Calculated properties

When orthorhombic Al3GaAsSb3 (space group Amm2, No. 38) is calculated with GGA-PBEsol, the volume is 27.5 Å³/atom. When tetragonal Ni2RuTi (space group P4/mmm, No. 123) is calculated with GGA-PBEsol, the elastic Debye temperature is 491.9 K. We ran SCAN on monoclinic ZrHfSb (space group C2/c, No. 15) (remark: doubtful: it includes the strain energy of another functional's geometry) and found that its energy of mixing from Zr2Sb and Hf2Sb in the I4/mmm structure is 1.163 meV/atom. When monoclinic SrBa3Si2S8 (space group C2, No. 5) is calculated with HSE, the theoretical band gap is 4.14 eV. We ran MACE-MPA-0 (machine-learned potential) on tetragonal Sn2Mg2Sr (space group I4/mmm, No. 139) ([110] axis strained uniaxially by +1.2%) and found that its energy relative to the unstrained cell is 0.598 meV/atom and its uniaxial stress, positive in tension is 0.553 GPa. When orthorhombic Ta2NbHfGe2 (space group Cmcm, No. 63) is calculated with r²SCAN (remark: without LO-TO splitting), the highest zone-center phonon frequency is 268 cm-1. We ran r²SCAN on L1₂-ordered AgPd3 (biaxial ε_∥ = -0.75%, (001) plane) and found that its lowest optical phonon at the zone centre (negative if imaginary) is 136.4 cm⁻¹. We ran HSE on rhombohedral AuAg3TeSe (space group R3, No. 146) (biaxial ε_∥ = -1.6%, (0001) plane) (remark: without LO-TO splitting) and found that its highest zone-center phonon frequency is 196 cm-1. When rhombohedral Bi2Cr3 (space group R-3m, No. 166) is calculated with r²SCAN, the formation energy is 0.63 eV/atom. When monoclinic Zn2Ca3P4 (space group C2/m, No. 12) is calculated with GGA-PBEsol, the volume is 19.6 Å³/atom. We ran MS-B86bl on monoclinic Cu3GaSc2O6 (space group C2/m, No. 12) and found that its energy of mixing from ScCuO2 and GaCuO2 in the R-3m structure is 26.27 meV/atom. We ran GFN1-xTB (tight binding) on tetragonal ordered Ge0.25Si0.75 (space group P-4m2, No. 115) (under 0.5 GPa pressure) and found that its volume is 22.4 Å³/atom. When monoclinic Zr2SSe2Te (space group Pm, No. 6) ([001] axis strained uniaxially by +2.4%) is calculated with r²SCAN+D3(BJ), the volume is 27.1 Å³/atom. When MnFeSe2 (space group P-4m2) (on the lattice of MnFeS2) is calculated with PBEsol+DMFT, the theoretical band gap is 0.00 eV. We ran HISS on kesterite copper zinc tin selenide and found that its volume is 23.1 Å³/atom. Measurements on Cu2ZnSnSe4 (I-42m) find a volume of 22.93 Å³/atom (diffraction). We ran HISS on cubic HfMgF6 (space group Fm-3m, No. 225) and found that its theoretical band gap is 10.86 eV. We ran r²SCAN on cubic GaYF6 (space group Fm-3m, No. 225) (biaxial ε_∥ = +2%, (001) plane) and found that its density is 3.274 g/cm³, its mean distance to the nearest neighbour is 1.934 Å, its shortest distance from Y to its first shell of neighbours is 2.164 Å, its longest distance from Y to its first shell of neighbours is 2.216 Å and its strain normal to the (001) plane is -0.374 %. We ran GGA-PBEsol on cubic Cu4NbMg (space group F-43m, No. 216) and found that its lowest optical phonon at the zone centre (negative if imaginary) is 97.62 cm⁻¹. When Ta2Se (space group P4/nmm) (+1% biaxial strain in the (001) plane) is calculated with vdW-DF, the volume is 21.0 Å³/atom. Experiment gives unstrained Ta2Se (P4/nmm) a volume of 18.67 Å³/atom (diffraction). When monoclinic Li2RbCsBrCl3 (space group Cm, No. 8) is calculated with HSE, the theoretical band gap is 5.75 eV. When Bi2Te5 (space group C2/m) is calculated with SCAN0 (remark: doubtful), the theoretical band gap is 1.23 eV. When monoclinic CSi3 (space group Cm, No. 8) is calculated with HSE, the density of states within about 0.2 eV of the Fermi level is 0.040 states/eV per atom. When CuZrSe2 (space group P-3m1) is calculated with HISS, the theoretical band gap is 0.00 eV. When MoGaOCl4 (space group C2) is calculated with HSE, the hole mass (harmonic mean over directions) is 1.064 m_e and the largest spin moment on one atom is 0.476 μB. When CaF2-type platinum dialuminide (under +2.25% shear between [001] and [110]) is calculated with mBEEF, the density of states within about 0.2 eV of the Fermi level is 0.377 states/eV per atom, the mean Fermi velocity is 10.28 10⁵ m/s, the energy relative to the unstrained cell is 1.570 meV/atom and the shear stress is 1.276 GPa. When tetragonal Zn2BaGeSi (space group I4mm, No. 107) is calculated with GGA-PBEsol, the elastic constant C33 is 111.0 GPa, the elastic constant C44 is 56.58 GPa, the Drude plasma energy (mean over directions) is 3.739 eV, the Drude plasma energy (in the basal plane) is 4.033 eV, the Drude plasma energy (along c) is 3.066 eV and the resistivity times mean free path, ρλ (mean over directions) is 28.41 10⁻¹⁶ Ω m². When tetragonal Nb3ZrC4 (space group I4/mmm, No. 139) is calculated with r²SCAN+D3(BJ)-ATM, the density of states within about 0.2 eV of the Fermi level is 0.321 states/eV per atom. When BaPtZn (space group P63/mmc) is calculated with r²SCAN, the Drude plasma energy (mean over directions) is 4.067 eV, the Drude plasma energy (in the basal plane) is 4.374 eV, the Drude plasma energy (along c) is 3.371 eV, the resistivity times mean free path, ρλ (mean over directions) is 22.09 10⁻¹⁶ Ω m², the resistivity times mean free path, ρλ (in the basal plane) is 19.64 10⁻¹⁶ Ω m² and the resistivity times mean free path, ρλ (along c) is 29.46 10⁻¹⁶ Ω m². We ran PET-OMAD-S (machine-learned potential) on tetragonal SnHg3SeTe3 (space group P4/mmm, No. 123) (remark: without LO-TO splitting) and found that its highest zone-center phonon frequency is 143 cm-1. We ran HSE on YPdAg4 (space group F-43m) and found that its bulk modulus is 92 GPa. When Na2SrAsF (space group P4/mmm) is calculated with r²SCANh, the theoretical band gap is 1.54 eV. We ran GGA-PBEsol on Ga3AlPAs3 (space group R3m) (remark: without LO-TO splitting) and found that its highest zone-center phonon frequency is 376 cm-1.